{"formula": "Co4Al3Ge", "sg": "Pmmm", "case": "(001) surface, slab: large", "xc": "RPBE", "oxygen adsorption energy calculated with the RPBE functional [eV]": -0.458}
{"formula": "SmScO3", "sg": "Pnma", "measured": "volume 12.70 Å³/atom (diffraction)", "xc": "r2SCAN+rVV10", "mean atomic volume [Å3/atom]": 12.6}
{"formula": "CaGeMn", "sg": "P4/nmm, tetragonal", "xc": "r²SCAN", "E_f [eV/atom]": -0.63}
{"formula": "beta-Si3N4", "sg": "P63/m", "case": "P on Si's site", "xc": "the study of a defect in HSE06 (with r2SCAN's lattice and size correction)", "HSE06 donor charge transition level below the conduction band minimum [eV]": 1.71, "defect acceptor ionization energy EA − EV calculated with HSE06 [eV]": 4.06, "depth of the deepest CTL from the closest band edge (HSE06 hybrid functional) [eV]": 1.71}
{"formula": "Ge4Ta3Zr2", "sg": "P21/c, monoclinic", "xc": "r2SCAN+rVV10", "mean atomic volume [Å3/atom]": 17.2}
{"formula": "LiIrGa2", "sg": "Fm-3m", "case": "interstitial N", "xc": "r²SCAN", "effective volume of one added nitrogen atom [Å³]": 10.5, "M_tot(host cell + one N atom) − M_tot(host cell) [μB]": 0.00}
{"formula": "LaCuTeSe", "sg": "P21/c", "xc": "HSE", "computed direct band gap [eV]": 1.02, "bandgap calculated with spin–orbit coupling (SOC) [eV]": 0.80}
{"formula": "O4SiZn2-III", "sg": "Pnma, orthorhombic", "measured": "O4SiZn2 (willemite, R-3): band gap 5.4 eV", "xc": "evGW0 from r2SCAN", "Eg^dir (evGW₀) [eV]": 6.25}